Simulation summary

Task: estimate the r2SCAN+U result for rhombohedral Sc3CrO6 [R-3, #148].
Answer: net magnetization 0.30 μB per atom

Q: What does PBE+D3 give for FeTe2O5Br [P21/c] (remark: D3 may have made this false; in its own antiferromagnetic order)?
A: The net magnetization is 0.00 μB per atom.

Q: What does r2SCAN+rVV10 give for monoclinic MnPS3 [C2/m, #12] (remark: in its own antiferromagnetic order)?
A: The net magnetization is 0.00 μB per atom.

Q: What does PBE+D3 give for rhombohedral Cr2(SO4)3 [R-3, #148] (remark: D3 may have made this false; in its own antiferromagnetic order)?
A: The net magnetization is 0.00 μB per atom.

Q: What does DFT-r2SCAN give for orthorhombic BaEu2ZnO5 [Pnma, #62]?
A: The net magnetization is 1.33 μB per atom.

Q: What does DFT (LDA) give for tetragonal CeC2 [I4/mmm, #139]?
A: The net magnetization is 0.00 μB per atom.

Task: estimate the MS2 result for monoclinic Li3NiCoMnO6 [C2, #5].
Answer: net magnetization 0.08 μB per atom

In experiments on Fe3Sn2 (R-3m), the net moment is 1.18 μB/atom (roughly, at 5 K).
Q: What does DFT-r2SCAN give for kagome Fe3Sn2?
A: The net magnetization is 1.47 μB per atom.